| compound | symmetry | system | functional | remark | result | experiment |
|---|---|---|---|---|---|---|
| BaYAgCuO5 | P4mm, no. 99 | under biaxial strain of +0.5% in the (001) plane | SCAN | - | spin polarization P close to the Fermi level -22.13 %; largest on-site spin moment 0.333 Bohr magnetons | - |
| CrTe2 (chromium ditelluride) | Pa-3, no. 205 | - | rSCAN | doubtful: differences from other cells or methods may come from unequal k-meshes, smearings or other settings | spin polarization P close to the Fermi level 10.78 % | - |
| VSn2S6 | - | atomically thin sheet | DFT-PBEsol | - | spin polarization P close to the Fermi level 90.96 %; largest on-site spin moment 0.937 Bohr magnetons | - |
| MnFePt6 | P4/mmm, no. 123 | under biaxial strain of +1.5% in the (100) plane | DFT-PBEsol | doubtful | spin polarization P close to the Fermi level 0.79 % | - |
| Sr2Fe2OS2F2 | I4/mmm, no. 139 | +2% strain along the [100] axis, no transverse cell relaxation | DFT-PBE | doubtful | spin polarization P close to the Fermi level -59.57 % | - |
| TaWCrN3 | P3m1 | - | LDA (VWN) | doubtful: the result may owe much to the strain of another method's geometry | spin polarization P close to the Fermi level 67.39 %; largest on-site spin moment 1.334 Bohr magnetons | - |
| Li3Fe3NbO8 | R-3m, no. 166 | - | DFT-PBE | doubtful | spin polarization P close to the Fermi level -76.28 % | - |
| Fe2B | I4/mcm | spins ferromagnetic | DFT (LDA) | - | spin polarization P close to the Fermi level 7.72 %; largest on-site spin moment 1.099 Bohr magnetons | Fe2B (tetragonal CuAl2-type, I4/mcm): ordered moment 1.9 μB (for Fe) |
| MnPtNi6 | Fm-3m, no. 225 | +1.5% uniaxial strain parallel to [001] | DFT-PBE | doubtful | spin polarization P close to the Fermi level -47.72 % | - |
| Y2MoN2O2 | P-6m2, no. 187 | - | RPBE | doubtful | spin polarization P close to the Fermi level -38.31 % | - |
| YNi5 | P6/mmm, no. 191 | - | WC | doubtful: the smearing may have much effect on the result | spin polarization P close to the Fermi level -6.84 %; largest on-site spin moment 0.179 Bohr magnetons | - |
| SrBeTiPb2 | P4/nmm, no. 129 | under biaxial strain of -1.5% in the (001) plane | DFT-PBEsol | - | spin polarization P close to the Fermi level -19.82 % | - |
| SrNiOS | Pmmm | - | DFT-PBE | doubtful | spin polarization P close to the Fermi level -55.37 %; largest on-site spin moment 0.450 Bohr magnetons | - |
| Mn3Co6Ga2Sn | P-3m1, no. 164 | -1.2% uniaxial strain parallel to [0001] | DFT-PBEsol | doubtful: the average over energy may be far from the value at the Fermi level itself, and can even change the other way | spin polarization P close to the Fermi level 56.69 % | - |
| Ba2MnMoSe6 | I4/m, no. 87 | - | DFT-PBEsol | not the ground state; doubtful | spin polarization P close to the Fermi level -52.37 % | - |
| Ti2Co12P7 | P-6, no. 174 | - | WC | doubtful: the average over energy may be far from the value at the Fermi level itself, and can even change the other way | spin polarization P close to the Fermi level -8.71 % | - |